Compound & Space group & Case & Functional & Result & experiment \\
\hline
ZrHfSi$_{2}$O$_{8}$ & I$\bar{4}$m2, tetragonal & - & DFT-LDA & lattice parameter a 6.541 angstrom; lattice constant c 5.943 angstrom; density 5.928 g/cm³; average nearest-neighbor distance 1.706 angstrom; mean Si–neighbor distance (4 nearest neighbors) 1.628 angstrom & - \\
AlCrNbC & P6$_{3}$mc, hexagonal & Cl$_{\mathrm{C}}$, 1 in 8 & DFT-LDA & lattice parameter a 3.006 angstrom; lattice constant c 12.95 angstrom; mean dopant-site bond length (CN = 6) 2.313 angstrom; volume change per atom 2.650 % & - \\
GaMnCu$_{2}$Te$_{4}$ & I$\bar{4}$, tetragonal & Cd$_{\mathrm{Ga}}$, 1 in 4 & GGA-PBEsol & lattice parameter a 5.963 angstrom; lattice constant c 11.97 angstrom; mean dopant-site bond length (CN = 4) 2.780 angstrom; volume change per atom 0.697 % & - \\
Si$_{3}$Ge$_{5}$ & P$\bar{4}$3m, cubic & - & r²SCAN & lattice parameter a 5.575 angstrom; density 4.287 g/cm³; average nearest-neighbor distance 2.410 angstrom; mean Si–neighbor distance (4 nearest neighbors) 2.405 angstrom & - \\
Hf2Zr3CN4 & R-3m & Ta substituting for Zr (site 1 of 2), 11.1% Ta & r²SCAN & lattice parameter a 3.231 angstrom; lattice constant c 39.56 angstrom; mean dopant-site bond length (CN = 6) 2.254 angstrom; volume change per atom -0.927 % & - \\
hcp Cd & - & Ag$_{\mathrm{Cd}}$, under +2% of biaxial strain in the (0001) plane, 2.78% Ag & GGA-PBE & lattice parameter a 3.096 angstrom; lattice constant c 5.732 angstrom; mean dopant-site bond length (CN = 12) 3.175 angstrom; volume change per atom 3.089 % & - \\
BiNbLi$_{2}$O$_{6}$ & R3, rhombohedral & - & DFT-LDA & lattice parameter a 5.294 angstrom; lattice constant c 13.96 angstrom & - \\
Ga7P4As3 & R3 & Zn substituting for Ga (site 1 of 3), 1 in 14 & GGA-PBEsol & lattice parameter a 10.31 angstrom; lattice constant c 9.609 angstrom; mean dopant-site bond length (CN = 4) 2.376 angstrom; volume change per atom -0.335 % & - \\
NbTaC$_{2}$ & P$\bar{6}$m2, hexagonal & P$_{\mathrm{C}}$, 25% P & GGA-PBE & lattice parameter a 3.150 angstrom; lattice constant c 5.787 angstrom; mean dopant-site bond length (CN = 6) 2.618 angstrom; volume change per atom 10.68 % & - \\
Mo$_{2}$C & Pbcn, orthorhombic & - & GGA-PBE & lattice parameter a 4.746 angstrom; cell length b 6.054 angstrom; lattice constant c 5.215 angstrom; density 9.039 g/cm³; average nearest-neighbor distance 2.099 angstrom; smallest interatomic separation 2.099 angstrom & a = 4.731 Å (powder XRD, on the paper's own axes), density 9.18 g/cm³ (orthorhombic, 298 K) \\
B$_{2}$AsSb & R3m, rhombohedral & Si$_{\mathrm{Sb}}$, 1 in 7 & GGA-PBE & lattice parameter a 3.536 angstrom; lattice constant c 17.46 angstrom; mean dopant-site bond length (CN = 4) 2.052 angstrom; volume change per atom -2.804 % & - \\
Ga2Al2NP3 & C2 & - & GGA-PBE & lattice parameter a 11.63 angstrom; cell length b 5.251 angstrom; lattice constant c 5.261 angstrom & - \\